Computed values

Crystal & Space group & Case & Functional & Result & expt. \\
\hline
Zn$_{3}$As$_{2}$ & Pn-3m, No. 224 & on the lattice of Zn3P2 & LDA & average DOS within approximately ±0.2 eV of the Fermi level 0.162 states/eV per atom & - \\
K$_{2}$TaNbO$_{6}$ & P4/mmm, No. 123 & - & PBEsol & density ρ 5.896 g/cm³; nearest-neighbor distance averaged over all atoms 2.154 Å; cell parameter a 3.981 Å; lattice constant c 7.963 Å; shortest Nb–X distance (X any atom) 1.990 Å & - \\
fcc Ni & - & - & LDA & electronic density of states at the Fermi level N(E$_{F}$) 1.633 states/eV per atom; average v$_{F}$ 2.981 10⁵ m/s; spin polarisation in the vicinity of the Fermi level -80.61 %; polycrystalline shear modulus in the Voigt-Reuss-Hill approximation 114.9 GPa; Hill-averaged Young's modulus 299.4 GPa; second-order elastic constant C$_{11}$ 347.4 GPa & shear modulus 76 GPa (fcc), Young's modulus 207 GPa (bulk), C11 250 GPa (rounded values) \\
ordered In$_{0.6}$Al$_{0.4}$P & I-4m2, No. 119 & +2% biaxial strain in the (001) plane & LDA & calculated VBM–CBM gap 1.1 eV & In0.6Al0.4P (alloy, P63mc): band gap 2.23 eV (nanostructure, 300 K, photoluminescence) \\